TlAsSe2 [P21/c] was studied in PBE0 (remark: it relaxed far from the starting structure), where its calculated minimum direct band gap equals 2.45 eV. Within r2SCAN0, rock-salt HoN is found to have a volume of 14 Å³/atom. When it is measured, the volume is 14.44 Å³/atom (diffraction).